{"formula": "BeZrC", "sg": "#187", "xc": "r²SCAN", "mean atomic volume [Å^3/atom]": 10.4}
{"formula": "LuOBr", "sg": "#166", "xc": "r²SCAN+D4", "mean atomic volume [Å^3/atom]": 19.9, "experiment": "LuOBr (P4/nmm): volume = 19.73 Å³/atom (293 K, diffraction)"}
{"formula": "BaPdSn3", "sg": "I4mm", "xc": "r²SCAN", "mean atomic volume [Å^3/atom]": 27.3}
{"formula": "Pd₂BaAs₂", "sg": "#129", "xc": "r²SCAN", "mean atomic volume [Å^3/atom]": 21.1}
{"formula": "Al₂RhMn", "sg": "#139", "xc": "r²SCAN", "mean atomic volume [Å^3/atom]": 13.6}
{"formula": "BaK₂GeS₄", "sg": "#5", "case": "NSP calculation", "xc": "r²SCAN", "mean atomic volume [Å^3/atom]": 27.7}
{"formula": "AuCd-type PtMo", "xc": "r²SCAN+D4", "mean atomic volume [Å^3/atom]": 15.0}
{"formula": "RuNiKO₄", "sg": "#2", "xc": "PBE+U", "mean atomic volume [Å^3/atom]": 14.5}
{"formula": "Ir₅CeGe₂", "sg": "#71", "xc": "r²SCAN", "mean atomic volume [Å^3/atom]": 16.6}
{"formula": "ZnBa", "sg": "#63", "xc": "r²SCAN", "mean atomic volume [Å^3/atom]": 34.9}
{"formula": "BePtBr4", "sg": "C2/c", "xc": "HSE06+D3", "mean atomic volume [Å^3/atom]": 25.7}
{"formula": "ScCuSn", "sg": "F-43m", "xc": "r²SCAN", "mean atomic volume [Å^3/atom]": 19.8}
{"formula": "Cr₂AlLiN₄", "sg": "#58", "xc": "r²SCAN", "mean atomic volume [Å^3/atom]": 7.8}
{"formula": "MoCuO₄", "sg": "#2", "xc": "r²SCAN", "mean atomic volume [Å^3/atom]": 16.1}
{"formula": "Y₃Gd₂P₄", "sg": "#12", "xc": "r²SCAN", "mean atomic volume [Å^3/atom]": 25.2}
{"formula": "ordered Cd₀.₂₅Zn₀.₇₅S", "sg": "#215", "xc": "HSEsol", "mean atomic volume [Å^3/atom]": 20.5}